PBEsol gives a (001)-oriented rock-salt AgCl surface (14.0 Å thin film) a surface energy σ of 0.27 J/m^2.
MACE-MPA-0 (machine-learned potential) gives a neutral Se vacancy in α-SnSe [Pnma] (32-atom cell, Se-rich) (remark: doubtful: it includes the strain energy of another functional's geometry) a ΔEf of 2.13 eV.
PBE+D3(BJ) gives the (001) facet of stishovite (SiO2) (8.1 Å thin film) a theoretical bandgap of 2.41 eV. When bulk SiO2 (P42/mnm) is measured, the optical gap is 8.75 eV (single crystal, 290 K, optical absorption threshold).
PBE+D3(BJ) predicts that ordered WS1.5Se0.5 [Cm] has a mean atomic volume of 18.0 Å³/atom.
PBE predicts that InGa2Al3P6 [Cm] (remark: doubtful: it includes the strain energy of another functional's geometry) has a formation energy per atom of -0.48 eV per atom.
PW91 predicts that FeCoAs2 [Pmn21] (remark: doubtful) has a density of states N(E) averaged over approximately EF ± 0.2 eV of 0.350 states/eV per atom.
PBEsol gives the (11-20) surface of delafossite AgInO2 [R-3m] (4.9 Å film) a theoretical bandgap of 0.66 eV. In experiments on bulk AgInO2 (α, delafossite, R-3m), the band gap is 1.9 eV.
PET-OMat-S (machine-learned potential) predicts that TaPb2SiGe4 [P-42m] has a formation energy per atom of 0.44 eV per atom.
PBE predicts that F-site O in KNaGeF6 [F-43m] (4.17% O doping) has a cell parameter a of 8.303 Å, an average distance from the dopant atom to the nearest neighboring atom of 1.860 Å and a change in cell volume per atom of 0.496 %.
LDA gives a (100)-oriented Ge5Si surface [Imm2] (4.0 Å thick hydrogen-passivated film) an electron affinity χ of 2.49 eV.
PBE gives a (11-20)-oriented ordered Cd0.2Hg0.2Zn0.6S surface [R3m] (7.8 Å thin film) a theoretical smallest valence-to-conduction band gap at the same k-point of 2.168 eV.
PBE gives a (100)-oriented alpha-RbAlF4 surface [P4/mbm] (10.4 Å thin film) an electron affinity χ of 1.41 eV.